Computed values

1. orthorhombic GeSiO4 [#44]: rigid-ion Morse (force field) atomic volume 19.6 Å^3/atom
2. PbRuO3 [Pm-3m]: DFT-r2SCAN atomic volume 12.4 Å^3/atom
3. tetragonal PbAl2HfO6 [#123], at 4 GPa: RPBE atomic volume 10.4 Å^3/atom
4. hexagonal Ge3Sn [#186]: DFT-PBE atomic volume 27.1 Å^3/atom
5. hexagonal RuIr [#187]: rSCAN atomic volume 13.8 Å^3/atom
6. monoclinic NbO2 [#12], +1.2% biaxial strain in the (100) plane: DFT-r2SCAN atomic volume 13.7 Å^3/atom [measured: unstrained NbO2 (I41/a): volume = 11.71 Å³/atom (diffraction)]
7. hexagonal Al2SeS [#187], +0.75% biaxial strain in the (0001) plane: revPBE+D3(BJ) atomic volume 22.1 Å^3/atom
8. orthorhombic ScVSi2 [#26]: PET-MAD-S 1.6 (machine-learned potential) atomic volume 15.3 Å^3/atom
9. monoclinic TiMo5 [#10]: DFT-PBEsol atomic volume 15.3 Å^3/atom
10. L12 NbZn3: DFT-PBEsol atomic volume 14.6 Å^3/atom [measured: volume = 15.22 Å³/atom (diffraction)]
11. orthorhombic In5P2As3 [#44], -1% biaxial strain in the (010) plane: DFT-PBE atomic volume 27.9 Å^3/atom
12. In2SSe2 [P-3m1], +1% biaxial strain in the (0001) plane: DFT (LDA) atomic volume 24.0 Å^3/atom